With DFT-HSE06, we obtain for Rb5Se3 in I4/m a computed least direct gap of 1.82 eV and a computed band gap with spin-orbit coupling of 1.65 eV.

Calculations on Ag2HgZnF6 in P21/c with DFT-r2SCAN yield a computed least direct gap of 0.95 eV and a computed band gap with spin-orbit coupling of 0.82 eV.

Calculations on C16H26NiO2S4 in #2 with DFT-HSE06 yield a computed least direct gap of 3.44 eV and a computed band gap with spin-orbit coupling of 3.41 eV.

Calculations on Bi2O2(SeO4) in Ccce with DFT-HSE06 yield a computed least direct gap of 3.55 eV, a computed band gap with spin-orbit coupling of 3.00 eV and a computed least direct gap with spin-orbit coupling of 3.02 eV.

Calculations on Li2Rb3F5 in #139 with DFT-HSE06 yield a computed least direct gap of 8.33 eV and a computed band gap with spin-orbit coupling of 8.22 eV.

With DFT-HSE06, we obtain for Ba2MnTiS6 in R-3m a computed least direct gap of 0.37 eV.

Calculations on AlZn2AsO6 in #15 with DFT-HSE06 yield a computed least direct gap of 4.39 eV and a computed band gap with spin-orbit coupling of 4.31 eV.

With DFT-HSE06, we obtain for MnO2 (manganese dioxide) in #84 a computed least direct gap of 3.26 eV. Measurements on MnO2 (pyrolusite, P42/mnm) find a band gap of 0.25 eV.

With DFT-HSE06, we obtain for YTlGeBr6 in #149 a computed least direct gap of 4.17 eV, a computed band gap with spin-orbit coupling of 3.66 eV and a computed least direct gap with spin-orbit coupling of 4.00 eV.

With DFT-HSE06, we obtain for Sr2NF (strontium nitride fluoride) in #227 a computed least direct gap of 2.45 eV and a computed band gap with spin-orbit coupling of 2.45 eV.

Calculations on Cd3Se3O10 in #4 with DFT-HSE06 yield a computed least direct gap of 5.00 eV and a computed band gap with spin-orbit coupling of 4.97 eV. In the lab, Cd3Se3O10 (P21) shows a band gap of 4.39 eV (298 K, UV-vis diffuse reflectance).

Calculations on MgGeTe2 in #166 with DFT-HSE06 yield a computed least direct gap of 1.74 eV, a computed band gap with spin-orbit coupling of 0.55 eV and a computed least direct gap with spin-orbit coupling of 1.64 eV.

With DFT-HSE06, we obtain for VNb2Mg2O8 in #15 a computed least direct gap of 2.00 eV.

Calculations on GdLuO3 in Pnma with DFT-HSE06 yield a computed least direct gap of 6.08 eV.

With DFT-HSE06, we obtain for C7H6N2O3 in #14 a computed least direct gap of 2.93 eV and a computed band gap with spin-orbit coupling of 2.91 eV.

With DFT-HSE06, we obtain for InI2 (indium diiodide) in #52 a computed least direct gap of 2.21 eV, a computed band gap with spin-orbit coupling of 2.17 eV and a computed least direct gap with spin-orbit coupling of 2.17 eV.

With DFT-HSE06, we obtain for Pt3Cu2O8 in #2 a computed least direct gap of 2.40 eV and a computed band gap with spin-orbit coupling of 2.27 eV.

Calculations on TiCrLaBaO6 in #216 with r2SCAN+U yield a computed least direct gap of 2.38 eV.

Calculations on VAlNaCl6 in #163 with DFT-HSE06 yield a computed least direct gap of 4.31 eV.

With DFT-HSE06, we obtain for CdHfCl6 in P-31c a computed least direct gap of 5.07 eV, a computed band gap with spin-orbit coupling of 5.04 eV and a computed least direct gap with spin-orbit coupling of 5.04 eV.

With DFT-HSE06, we obtain for Mg(NO3)2 (magnesium nitrate) in #29 a computed least direct gap of 5.73 eV and a computed band gap with spin-orbit coupling of 5.71 eV.

Calculations on InCdTl2Cl5 in #71 with DFT-HSE06 yield a computed least direct gap of 4.18 eV, a computed band gap with spin-orbit coupling of 3.82 eV and a computed least direct gap with spin-orbit coupling of 4.08 eV.

With DFT-HSE06, we obtain for Mn3NiCu2O8 in #166 a computed least direct gap of 0.82 eV.

With DFT-HSE06, we obtain for Ba2GeS4 in P21/m a computed least direct gap of 3.49 eV and a computed band gap with spin-orbit coupling of 3.49 eV.